DFT results

Formula & Space group & lab value & Method & E_f [eV atom⁻¹] \\
\hline
HKO7S2 & P21/c, monoclinic & - & r2SCAN & -1.5 \\
B2Mo3 & P4/mbm, tetragonal & - & r2SCAN & -0.4 \\
Ca5P8 & C2/m, monoclinic & - & HSE06 & -1.0 \\
FO4PSn & C2/c, monoclinic & - & r2SCAN & -2.3 \\
SSe2TeZn4 & I-4, tetragonal & - & HSE06+D3 & -0.8 \\
La2Sn2O7 & P21/m & La2Sn2O7 (Fd-3m): formation enthalpy = -3091 kJ/mol, or -2.912 eV/atom (drop solution calorimetry with the oxides' enthalpies) & r²SCAN+rVV10 & -2.6 \\
HfN3Zr2 & P-3m1, trigonal & - & PBEsol & -1.9 \\
AsIn3S2 & Immm, orthorhombic & - & r²SCANh & -0.5 \\